Calculated properties

| formula | space group | theory | calculated band gap [eV] | expt. |
|---|---|---|---|---|
| CsRb3Cl4 | Pm-3m | DFT-HSE06 | 6.09 | - |
| rhombohedral Ba3Lu4O9 | #155 | DFT-HSE06 | 4.70 | Ba3Lu4O9 (R3): band gap 5.64 eV (powder, diffuse reflectance) |